Bi$_{3}$Se$_{4}$ in No. 166 / rev-vdW-DF2 / formation energy: -0.3 eV per atom [expt.: formation enthalpy -204.5 kJ/mol (powder, 298 K, EMF of concentration cells)]
Pb$_{5}$SSe$_{3}$Te (1 0 0) in No. 107, 4.3 Å thick layer / GGA-PBEsol / surface energy: 0.2 J/m²
Hf2MoRu in P4/mmm, (110) surface, 6.8 Å film / HSEsol (remark: doubtful: it includes the strain energy of another functional's geometry) / surface energy: 2.7 J/m²
Zr$_{6}$ON in No. 149 / GGA-PBEsol / formation energy: -1.2 eV per atom